Crystal & Space group & System & measured & Method & Result \\
\hline
Sr3Cs2Cl8 & C2/m & - & - & DFT (r2SCAN) & volume 40.0 Å³/atom \\
CuAg16Ca7Te16 & Cm & - & - & HSEsol & volume 26.4 Å³/atom \\
Mo2P3O12(011) surface & P1 & - & - & r2SCAN+U & surface energy 0.89 J/m2 \\
AlTaO4 & Cmmm & - & AlTaO4 (C2/m): volume 11.73 Å³/atom (diffraction) & DFT (r2SCAN) & volume 10.3 Å³/atom \\
Cd2Zr4N & Fd-3m & - & - & r2SCAN+rVV10 & density 7.67 g/cm³; energy above competing phases 100 meV/atom; cohesive energy 5.11 eV/atom; states at Fermi level 0.67 per eV per atom \\
CdPd2Si & P21 & - & - & DFT (r2SCAN) & volume 15.8 Å³/atom \\
K2Sc2B2TeO10 & P21/c & Si on B's site & - & the study of a defect in HSE06 (on r2SCAN's structures) & defect's acceptor level by HSE06, above the valence-band top 3.72 eV; defect's deepest level by HSE06, from the nearer band edge 1.45 eV; dopant donor level below the conduction-band bottom, by HSE06 1.45 eV \\
CaAl2O4 & P21/m & - & - & an optimally tuned hybrid & computed band gap 8.44 eV \\
ZrY & Pbcm & - & - & DFT (r2SCAN) & bulk modulus 54 GPa \\
AgCs3Te2 & R-3c & - & - & r2SCAN+rVV10 & formation energy -0.97 eV/atom \\
GaPdMg4 & I422 & - & - & DFT (r2SCAN) & computed band gap 0.00 eV \\
GdNa3I3Cl3 & R3 & - & - & r2SCAN+rVV10 & bulk modulus 20 GPa \\
GaFe4Y3O12 & I-42d & - & - & r2SCAN+U & magnetic moment 0.00 μB/atom \\
Ni2In-type AlZr2(11-20) surface & - & - & - & r2SCAN+rVV10 & surface energy 1.98 J/m2 \\
U2YO7 & I4 & - & - & DFT (r2SCAN) & density 9.12 g/cm³; energy above competing phases 127 meV/atom; cohesive energy 6.94 eV/atom \\
SnZrO4 & Cmmm & - & - & hybrid DFT (HSE06) & computed least direct gap 3.89 eV; computed band gap with spin-orbit coupling 3.89 eV \\